{"compound": "BaPb3O4", "space_group": "#107", "system": "uniaxial strain ε = +0.75% along [100]", "method": "MN15", "calculated direct band gap [eV]": 4.495}
{"compound": "Ba4N2HI", "space_group": "R-3m", "system": "+0.75% uniaxial strain along [0001]", "method": "WC", "calculated direct band gap [eV]": 1.173}
{"compound": "CuPt-type InAlP2", "system": "at 3 gigapascals", "method": "HSE06", "calculated direct band gap [eV]": 2.652, "measured": "Al0.5In0.5P (alloy, F-43m): smallest direct gap 2.61 eV (film, 6e+17 carriers per cm³, p-type cladding layer in laser structure, photoreflectance)"}
{"compound": "CuSbTe", "space_group": "#15", "method": "HSE06", "calculated direct band gap [eV]": 0.309}
{"compound": "Zn2SeTe", "space_group": "#115", "system": "uniaxial strain ε = +1% along [001]", "method": "TASK", "calculated direct band gap [eV]": 2.315, "measured": "unstrained ZnSe0.5Te0.5 (alloy, F-43m): band gap 2.3 eV"}
{"compound": "B1 lead selenide", "system": "-2.4% (110) biaxial strain", "method": "vdW-DF2", "calculated direct band gap [eV]": 0.549, "measured": "unstrained PbSe (rocksalt, Fm-3m): smallest direct gap 0.29 eV (300 K, direct)"}
{"compound": "BeHg3S4", "space_group": "#121", "system": "(001) in-plane biaxial strain of +1%, no out-of-plane cell relaxation", "method": "GW (G0W0@r²SCAN)", "calculated direct band gap [eV]": 1.265}
{"compound": "Cs2KAt3", "space_group": "#164", "system": "with the lattice vectors of Rb2KAt3", "method": "HSE06", "calculated direct band gap [eV]": 4.079}
{"compound": "Al5P3Sb2", "space_group": "#160", "system": "with the lattice vectors of Ga5P3Sb2", "method": "PBEsol0", "calculated direct band gap [eV]": 1.893}
{"compound": "WZ aluminum arsenide", "system": "uniaxial strain ε = -1.2% along [0001]", "method": "DD-PBE0", "calculated direct band gap [eV]": 2.281, "measured": "unstrained AlAs (F-43m): smallest direct gap 3.02 eV"}
{"compound": "CsLi2VO4", "space_group": "#121", "method": "LMBJ", "calculated direct band gap [eV]": 4.543}
{"compound": "Ga2Al3N5", "space_group": "R3m", "system": "-2.4% biaxial strain in the (0001) plane", "method": "LDA", "calculated direct band gap [eV]": 3.220, "measured": "Ga2Al3N5 (alloy, P63mc): band gap 5.0 eV (film, 10 K, band-edge photoluminescence peak)"}
{"compound": "magnesium telluride", "space_group": "#225", "system": "(111) in-plane biaxial strain of +4.5%, no out-of-plane cell relaxation", "method": "HSE06", "calculated direct band gap [eV]": 2.153, "measured": "unstrained MgTe (F-43m): band gap 3.6 eV"}
{"compound": "defect chalcopyrite CdIn2Te4", "space_group": "I-4", "method": "MN15-L", "calculated direct band gap [eV]": 1.253, "measured": "smallest direct gap 1.25 eV (293 K, unpolarized, optical absorption)"}
{"compound": "BeO", "space_group": "P42/mnm", "system": "+3% uniaxial strain along [100]", "method": "LDA", "calculated direct band gap [eV]": 7.264, "measured": "unstrained BeO (wurtzite, P63mc): band gap 10.5 eV (approximate value)"}
{"compound": "cubic aluminum nitride", "space_group": "#216", "system": "uniaxial strain ε = -1% along [111]", "method": "PBEsol", "calculated direct band gap [eV]": 4.019, "measured": "AlN (F-43m): smallest direct gap 5.93 eV (film, spectroscopic ellipsometry)"}
{"compound": "rubidium niobate", "space_group": "#160", "method": "r²SCAN0", "calculated direct band gap [eV]": 6.000}
{"compound": "In3Al2As5", "space_group": "#160", "system": "at 1 gigapascals", "method": "PBEsol", "calculated direct band gap [eV]": 0.283}
{"compound": "CaAg2Te2", "space_group": "#164", "method": "HSE06", "calculated direct band gap [eV]": 1.792, "directionally averaged hole effective mass (harmonic mean) [m_e]": 0.277}
{"compound": "Ca2Au2SeTeF2", "space_group": "#99", "system": "with the lattice vectors of Ca2Ag2SeTeF2", "method": "HISS", "calculated direct band gap [eV]": 1.405}
{"compound": "NaY2AgSe4", "space_group": "#10", "system": "at 4 gigapascals", "method": "DD-r²SCANH", "calculated direct band gap [eV]": 3.071}
{"compound": "NaBiTe2", "space_group": "#166", "method": "DD-r²SCANH+SOC", "calculated direct band gap [eV]": 0.997}
{"compound": "Ag4TeS7", "space_group": "P1", "method": "LDA", "calculated direct band gap [eV]": 1.155}
{"compound": "In2Al3P4Sb", "space_group": "R3m", "system": "+2% biaxial strain in the (11-20) plane", "method": "mBEEF", "calculated direct band gap [eV]": 0.743}
{"compound": "YTeH", "space_group": "C2/m", "method": "HSE06", "calculated direct band gap [eV]": 1.156}
{"compound": "Al2B2AsP3", "space_group": "#6", "method": "HSE06", "calculated direct band gap [eV]": 1.415}
{"compound": "CaZnSe2", "space_group": "#166", "method": "HISS", "calculated direct band gap [eV]": 3.200, "directionally averaged hole effective mass (harmonic mean) [m_e]": 0.410, "second-order elastic constant C11 [GPa]": 95.25, "second-order elastic constant C12 [GPa]": 60.82, "second-order elastic constant C13 [GPa]": 39.70, "second-order elastic constant C33 [GPa]": 117.3}
{"compound": "SnClBr3", "space_group": "#9", "method": "r²SCAN+D3(BJ)", "calculated direct band gap [eV]": 2.067}
{"compound": "LiTlCl2", "space_group": "#63", "system": "with the lattice vectors of LiTlBr2", "method": "HSE06", "calculated direct band gap [eV]": 4.727}
{"compound": "MgHg2Be2S5", "space_group": "#44", "method": "PBEsol", "calculated direct band gap [eV]": 0.815}
{"compound": "Cs4Ca2Te3S", "space_group": "#8", "method": "DD-r²SCANH", "calculated direct band gap [eV]": 4.217}
{"compound": "Hf2N2S", "space_group": "#71", "system": "uniaxial strain ε = -3.6% along [010]", "method": "HSE06", "calculated direct band gap [eV]": 3.316}